Q: What does HISS give for Mg₇CuO₈ (P4/mmm) (remark: doubtful)?
A: The calculated VBM–CBM gap is 2.1 eV.

Task: estimate the PET-OMat-S (machine-learned potential) result for HfAu4Zn (F-43m) (remark: without LO-TO splitting).
Answer: maximum zone-center phonon frequency (no LO-TO splitting) 244 cm⁻¹

Task: estimate the MACE-MPA-0 (machine-learned potential) result for BeZnSn₂As₄ (I4̄2m).
Answer: wavenumber of the lowest-lying optical phonon at the Brillouin zone centre (negative if imaginary) 72.42 cm⁻¹

Task: estimate the PBEsol+DMFT result for Na₂NbVS₄ (P6̄m2).
Answer: long-time d-shell moment in the paramagnet (maximum over sites) 0.143 Bohr magnetons and largest instantaneous d-shell moment m_inst 1.860 Bohr magnetons

Task: estimate the r2SCAN+D3(BJ) result for TiMo₂S₈ (P3̄m1) (at 2 GPa).
Answer: calculated VBM–CBM gap 0.2 eV

Q: What does SevenNet-l3i5 (machine-learned potential) give for CrNi₁₂Sn₃ (P4/mmm)?
A: The E_form is -0.2 eV atom⁻¹.

Q: What does PBEsol give for NiIr₂Cu₃ (Pmmm) (remark: without LO-TO splitting)?
A: The maximum zone-center phonon frequency (no LO-TO splitting) is 248 cm⁻¹.

Q: What does LDA give for Fe₂CoNi (P4/mmm) ((110)-plane biaxial strain: -1.5%)?
A: The electronic density of states near the Fermi level (within about 0.2 eV) is 1.119 states/eV per atom, the Fermi velocity averaged over the Fermi surface is 2.535 10⁵ m/s, the spin polarization ratio near the Fermi energy is -73.43 % and the largest atomic spin magnetic moment is 2.775 Bohr magnetons.

Task: estimate the PET-OMat-S (machine-learned potential) result for TiNb₃Co₈ (P3m1).
Answer: polycrystalline shear modulus in the Voigt-Reuss-Hill approximation 90.90 GPa, E_Hill 235.7 GPa, single-crystal elastic constant C11 346.9 GPa, single-crystal elastic constant C12 129.9 GPa, single-crystal elastic constant C13 115.4 GPa and single-crystal elastic constant C33 324.7 GPa

Q: What does HSE06+D3(BJ) give for C12H10N2Te2 (P1) (at 3 GPa)?
A: The calculated VBM–CBM gap is 2.2 eV.

In the lab, RbLaS2 (R-3m) shows a = 4.296, c = 22.93 Å (293 K, diffraction).
Q: What does PBEsol give for RbLaS₂ (R3̄m)?
A: The theoretical density is 4.027 g/cc, the average nearest-neighbor distance ⟨d_NN⟩ is 3.001 Å, the unit-cell parameter a is 4.266 Å, the unit-cell edge length c is 22.64 Å and the mean distance d_avg of the 3 nearest atoms from the S site is 2.885 Å.

Task: estimate the DD-r2SCANH result for sodium hexafluorotitanate (Na₂TiF₆) (P3̄1m).
Answer: calculated smallest direct gap 10.67 eV